Simulation summary

RhAs3 in Im-3 / r2SCAN+D3 / c33 258 GPa / c44 81.5 GPa / c66 81.5 GPa
hexagonal Cs2W3O9(TeO3) in P63 / SCAN / theoretical bandgap 3.28 eV
orthorhombic Mg-Cu compound Mg2Cu in Fddd / PET-MAD (a learned potential that was trained on r2SCAN), at its own relaxed structure and not DFT's / formation energy from the elements -0.10 eV per atom; vs measured: formation enthalpy -28.65 kJ/mol, or -0.09898 eV/atom (calorimetry)
rocksalt potassium fluoride / PBE0 / shear modulus (isotropic average) 17.8 GPa / polycrystalline Young's modulus E 44.9 GPa / isotropic Poisson's ratio 0.264 / c11 65.5 GPa / c12 14.9 GPa / c13 14.9 GPa; vs measured: shear modulus 16 GPa, Young's modulus 41 GPa, Poisson's ratio 0.275 (NaCl structure, polycrystal, 298 K, Voigt-Reuss-Hill average of single-crystal constants, from single-crystal elastic constants), C11 64.9 GPa (cubic, single crystal, 295 K), C12 14.6 GPa (NaCl type, single crystal, 298 K)
monoclinic CrF2 (chromium difluoride) in P21/c / BLYP / theoretical bandgap 1.54 eV
tetragonal Cd12Ge17B8O58 in P-4, at the r2SCAN geometry / G0W0@r2SCAN / theoretical bandgap 4.53 eV; vs measured: Cd12Ge17B8O58 (phase not stated): band gap 4.27 eV (powder)
inverse spinel cobalt ferrite in Imma / HSE06 / theoretical bandgap 2.05 eV
tetragonal Zn3As2 (trizinc diarsenide) in P42/nmc / PBE / lattice parameter a 8.436 angstrom; vs measured: a = 8.32, c = 11.76 Å (Zn3P2 type)
Ir3Ge7-type trimolybdenum heptaantimonide / vdW-DF-cx / local spin moment on Mo 0.00 Bohr magnetons
TbFeO3 in Pnma / HSE06+D3 / electronic contribution to the dielectric constant 5.01; vs measured: electronic permittivity 4.79 (orthorhombic perovskite, single crystal, along b, 300 K, infrared reflectivity fit)
magnesite (magnesium carbonate) / optB86b-vdW / volume 9.4 Å3/atom; vs measured: volume 9.31 Å³/atom (297 K, diffraction)
Li2BeF4 in R-3 / PBEsol / lattice parameter a 13.334 angstrom / cell length c 8.906 angstrom; vs measured: a = 13.281, c = 8.888 Å (X-ray diffraction)